Calculated properties

crystal & space group & case & method & remark & highest-frequency Γ mode without LO–TO splitting [cm-1] & experiment \\
\hline
ScZnAuC$_2$ & P$\bar{4}$m2, tetragonal & - & MACE-MPA-0 (machine-learned potential) & without LO-TO splitting & 406 & - \\
graphite (C) & P6$_3$/mmc, hexagonal & biaxially strained by +3% in the (0001) plane & DFT (LDA) & without LO-TO splitting & 1390 & unstrained C (graphite, P63/mmc): highest zone-centre phonon = 1588 cm⁻¹ (E1u infrared-active mode, infrared spectroscopy) \\
Ge3C & C2/m & - & GFN1-xTB (tight binding) & without LO-TO splitting & 966 & - \\
BN & Fmm2, orthorhombic & uniaxial strain ε = -1.2% along [100] & GFN1-xTB (tight binding) & without LO-TO splitting & 1288 & unstrained BN (hexagonal, AA' stacking, P63/mmc): highest zone-centre phonon = 1366 cm⁻¹ (Raman spectroscopy) \\
HfTaSe$_4$ & - & nanosheet, in-plane strain: -1.5%, biaxial & PET-OMat-S (machine-learned potential) & without LO-TO splitting & 244 & - \\
GaAlN2 & P3m1 & - & DFT-PBEsol & without LO-TO splitting & 700 & - \\
InGaPAs & Pmm2, orthorhombic & biaxially strained by -0.5% in the (100) plane & DFT-PBE & without LO-TO splitting & 309 & - \\
SiO$_2$ & P6$_3$22, hexagonal & under 8 GPa pressure & PBEsol+D3(BJ) & without LO-TO splitting & 1346 & SiO2 (rutile (stishovite), P42/mnm) at ambient pressure: highest zone-centre phonon = 967 cm⁻¹ (Raman scattering) \\
Ga$_4$C & Pm$\bar{3}$m, cubic & - & PBEsol+D3(BJ) & without LO-TO splitting & 460 & - \\
cuprite-type Ag$_2$O & - & - & DFT-r2SCAN & without LO-TO splitting & 551 & highest zone-centre phonon = 540 cm⁻¹ (powder, 300 K, far-infrared absorption) \\
AlRh$_2$ & I4/mmm, tetragonal & - & DFT-r2SCAN & without LO-TO splitting & 352 & - \\
Se & P3$_1$21, trigonal & biaxially strained by +1.5% in the (0001) plane & PBE+D3(BJ) & without LO-TO splitting & 206 & unstrained Se (P3221): highest zone-centre phonon = 237 cm⁻¹ (Raman-active A1 mode) \\